InP, +1.2% (001) biaxial strain by r²SCAN -> theoretical minimum direct band gap 0.950 eV [measured: unstrained InP (zincblende, F-43m): band gap 1.34 eV (298 K, direct)]
W2HfN3 in P-3m1 by MACE-MPA-0 (machine-learned potential) (remark: doubtful: it relaxed to a cell whose proportions differ from the given one's by over 8%) -> isotropic shear modulus μ (Hill approximation) 33.22 GPa, VRH Young's modulus 94.81 GPa, second-order elastic constant C11 327.1 GPa, second-order elastic constant C12 282.1 GPa, second-order elastic constant C13 146.1 GPa, second-order elastic constant C33 241.2 GPa
rhombohedral NdOF, -1.5% (0001) biaxial strain by CHGNet 0.3.0 (machine-learned potential) -> energy difference ΔE with respect to the unstrained lattice 3.589 meV/atom, average of the two in-plane principal stresses (tension taken as positive) -2.574 GPa
InLuN2 in P3m1 by PET-OMAD-S (machine-learned potential) -> enthalpy of formation -0.72 eV per atom
Ni, opposite spins on successive (001) layers by PBE (remark: doubtful) -> electronic DOS in a window of about ±0.4 eV centered on the Fermi energy 2.058 states/eV per atom
KBr in Pm-3m by GW (G0W0@LDA) -> theoretical minimum direct band gap 6.605 eV [measured: KBr (Fm-3m): band gap 7.4 eV]
MnKTlF4 in I4mm by PBEsol+U -> average electron effective mass 0.65 mₑ
GeBi2S2Te2 in I-4m2 by LDA -> enthalpy of formation -0.03 eV per atom